First-principles data

compound  symmetry  system  theory  remark  result  measured
Mo3Nb  Cmmm  -  DFT-PBE  -  lowest q = 0 optical phonon frequency ν_opt (minus sign if imaginary) 105.8 cm⁻¹  -
Hg3SeTe2  P3m1  -  PET-OMAD-S (machine-learned potential)  -  lowest q = 0 optical phonon frequency ν_opt (minus sign if imaginary) 14.69 cm⁻¹  -
Pb2SSe  P3m1  -  DFT-PBEsol  -  lowest q = 0 optical phonon frequency ν_opt (minus sign if imaginary) 32.74 cm⁻¹  -
ZnAg2Ni  P4/mmm  -  MACE-MPA-0 (machine-learned potential)  -  lowest q = 0 optical phonon frequency ν_opt (minus sign if imaginary) 91.58 cm⁻¹  -
ordered GaTe0.5S0.5  P-6m2  -1.5% (0001) biaxial strain  PBE+D3(BJ)  -  lowest q = 0 optical phonon frequency ν_opt (minus sign if imaginary) 20.43 cm⁻¹  -
BaB6  Pm-3m  -  CHGNet 0.3.0 (machine-learned potential)  -  lowest q = 0 optical phonon frequency ν_opt (minus sign if imaginary) 167.5 cm⁻¹  -
RbNaH2O2  Pm  -2% uniaxial strain along [001]  DFT-PBEsol  -  lowest q = 0 optical phonon frequency ν_opt (minus sign if imaginary) -204.2 cm⁻¹; direction-averaged optical dielectric constant 2.352  -
α-Li3N  -  -1% axial strain in the [0001] direction  DFT-PBEsol  -  lowest q = 0 optical phonon frequency ν_opt (minus sign if imaginary) -90.59 cm⁻¹; direction-averaged optical dielectric constant 5.969; static refractive index n(0) averaged over directions 2.443  unstrained Li3N (P6/mmm): refractive index = 2.12 (at 589 nm)
C  -  sheet, +0.5% uniaxial strain in its plane, at right angles to a shortest lattice vector  DFT-PBE  -  lowest q = 0 optical phonon frequency ν_opt (minus sign if imaginary) 874.7 cm⁻¹  -
Al6GaAs6P  R3m  -  MACE-MPA-0 (machine-learned potential)  -  lowest q = 0 optical phonon frequency ν_opt (minus sign if imaginary) 38.37 cm⁻¹  -
Ga2InPAs2  P3m1  -  DFT (r2SCAN)  -  lowest q = 0 optical phonon frequency ν_opt (minus sign if imaginary) 48.44 cm⁻¹  -
EuBaSi4  P-3m1  -  PET-OMat-S (machine-learned potential)  -  lowest q = 0 optical phonon frequency ν_opt (minus sign if imaginary) 80.39 cm⁻¹  -
rock-salt SiC  Fm-3m  +1.2% uniaxial strain along [111]  DFT-PBE  -  lowest q = 0 optical phonon frequency ν_opt (minus sign if imaginary) 365.8 cm⁻¹  -
As3InO4Se2  Amm2  -  MACE-MPA-0 (machine-learned potential)  -  lowest q = 0 optical phonon frequency ν_opt (minus sign if imaginary) -132.5 cm⁻¹  -
RuHfSr2O6  I4/m  -  SevenNet-0 (machine-learned potential)  -  lowest q = 0 optical phonon frequency ν_opt (minus sign if imaginary) -57.68 cm⁻¹  -
HfSSe  C2/m  +2.4% shear, axes [010] and [100]  PBE+D3(BJ)  -  lowest q = 0 optical phonon frequency ν_opt (minus sign if imaginary) 55.14 cm⁻¹  -
cinnabar (HgS)  P3221  -3% biaxial strain in the (0001) plane, other dimensions held  PET-OMat-S+D3(BJ) (machine-learned potential)  -  lowest q = 0 optical phonon frequency ν_opt (minus sign if imaginary) 39.18 cm⁻¹  -
LuCsC2O6  C2/c  pressurized to 5 GPa  DFT-PBEsol  -  lowest q = 0 optical phonon frequency ν_opt (minus sign if imaginary) 53.08 cm⁻¹; direction-averaged optical dielectric constant 3.160; static refractive index n(0) averaged over directions 1.778  -
AlIrRuTi  P4mm  -  MACE-MPA-0 (machine-learned potential)  -  lowest q = 0 optical phonon frequency ν_opt (minus sign if imaginary) 130.2 cm⁻¹  -
ordered Ge1.5Si1.5N4  P-6  +1% (0001) biaxial strain  PET-OMAD-S (machine-learned potential)  -  lowest q = 0 optical phonon frequency ν_opt (minus sign if imaginary) 121.4 cm⁻¹  -
white tin (Sn)  -  -  PET-OMAD-S (machine-learned potential)  -  lowest q = 0 optical phonon frequency ν_opt (minus sign if imaginary) 40.62 cm⁻¹  -
half-Heusler ScPdSb  F-43m  +2.25% biaxial strain in the (110) plane  r2SCAN+rVV10  -  lowest q = 0 optical phonon frequency ν_opt (minus sign if imaginary) 156.3 cm⁻¹  -
ordered Sn0.5Ge0.25Si0.25O2  Cmmm  uniaxially strained by +2.4% along [001], zero transverse strain  DFT-PBEsol  -  lowest q = 0 optical phonon frequency ν_opt (minus sign if imaginary) 121.0 cm⁻¹  -
TiO2  C222_1  -  rigid-ion Morse (force field)  -  lowest q = 0 optical phonon frequency ν_opt (minus sign if imaginary) 20.61 cm⁻¹  -
rhombohedral TiBaO3  -  -  DFT-PBEsol  -  lowest q = 0 optical phonon frequency ν_opt (minus sign if imaginary) 171.2 cm⁻¹; direction-averaged optical dielectric constant 5.972; static refractive index n(0) averaged over directions 2.444; linear birefringence (e-ray index minus o-ray index) -0.099  TiBaO3 (P4mm): refractive index = 2.365 (at 546 nm), size of the birefringence = 0.064 (single crystal, at 600 nm); TiBaO3 (tetragonal perovskite, P4mm): electronic permittivity = 5.3 (single crystal, ellipsometry)
InBN2  P3m1  -  SevenNet-l3i5 (machine-learned potential)  -  lowest q = 0 optical phonon frequency ν_opt (minus sign if imaginary) 174.7 cm⁻¹  -
ordered GaTe0.5Se0.25S0.25  Cm  -  PET-OMAD-S+D3(BJ) (machine-learned potential)  -  lowest q = 0 optical phonon frequency ν_opt (minus sign if imaginary) 47.55 cm⁻¹  -
RbYS2  R-3m  +2% biaxial strain in the (11-20) plane  DFT-PBE  -  lowest q = 0 optical phonon frequency ν_opt (minus sign if imaginary) 63.66 cm⁻¹  -
Sn2PbBaO6  Cm  -  MACE-MPA-0+D3(BJ) (machine-learned potential)  -  lowest q = 0 optical phonon frequency ν_opt (minus sign if imaginary) -39.67 cm⁻¹  -
Ti3CaBa2O9  P4/mmm  -  MACE-MPA-0+D3(BJ) (machine-learned potential)  -  lowest q = 0 optical phonon frequency ν_opt (minus sign if imaginary) -152.8 cm⁻¹  -
2H-Si0.5Ge0.5  -  -2% axial strain in the [1-100] direction  DFT (LDA)  -  lowest q = 0 optical phonon frequency ν_opt (minus sign if imaginary) 71.35 cm⁻¹  -
ordered Sn0.5Si0.5O2  Pnc2  -  rigid-ion Morse (force field)  doubtful: it relaxed to a cell whose proportions differ from the given one's by over 8%  lowest q = 0 optical phonon frequency ν_opt (minus sign if imaginary) 170.9 cm⁻¹  -